DFT results

compound & space group & system & functional & remark & result & experiment \\
\hline
Bi$_2$OS$_2$ & P4/nmm & - & LDA & - & calculated largest E$_g$ near the Fermi energy 0.875 eV; calculated HOMO-LUMO gap 0.875 eV & optical gap 0.99 eV (from a Tauc plot that assumes a direct transition, at an unstated temperature, by diffuse reflectance, on a powder) \\
Hf2RhZn & P4/mmm & (110) surface, 9.3 Å film & PBEsol & - & vacuum work function 4.3 eV & - \\
Th$_2$N$_2$S(11$\bar{2}$0) surface & P$\bar{3}$m1 & film 4.0 angstroms in thickness & HSE06 & - & surface formation energy 1.2 J/m2 & - \\
Ag$_7$Cu & P4/mmm & neutral Cu vacancy (VCu), supercell of 32 atoms, under copper-rich conditions & SG4 & doubtful: it includes the strain energy of another functional's geometry & formation enthalpy 0.8 eV & - \\
InCu$_3$Ga$_4$O$_8$ & Pmm2 & neutral O vacancy (VO) (site 4 of 4), 32-site supercell & vdW-DF-cx & - & calculated HOMO-LUMO gap 0.000 eV & - \\
Zn4HfSnO8 & P2/m & - & HSE06 & - & calculated largest E$_g$ near the Fermi energy 3.421 eV; calculated HOMO-LUMO gap 3.421 eV & - \\
KAlS$_2$(001) surface & C2/c & film 7.6 angstroms in thickness & PBEsol & - & EA 2.7 eV & - \\
TiNiGe & - & (110) film, about 8 Å thick (on the ordered crystal's own axes), with Sn for the outermost Ge & rMS-RPBEl & - & density of states within about 0.2 eV of the Fermi energy 0.551 states/eV per atom & - \\
Ba4Rh2Ag & I-42d & In substituting for Ag, 1 in 4 & HSE06 & - & density of states within about 0.4 eV of the Fermi energy 0.402 states/eV per atom & - \\
Hf$_3$GeO$_8$ & P2/m & neutral Ge-on-Hf antisite defect (GeHf) (site 2 of 2), 24-site supercell & HSE06 & - & calculated largest E$_g$ near the Fermi energy 3.643 eV; calculated HOMO-LUMO gap 3.643 eV & - \\
BaUTe$_4$(100) surface & C2/m & film 6.1 angstroms in thickness & PBEsol & - & vacuum work function 4.1 eV & - \\
InGa3P2Sb2 & P-4m2 & Ge substituting for Ga (next to 4 Sb), 1 in 12 & PBEsol & - & ΔE$_{sub}$ 0.9 eV & - \\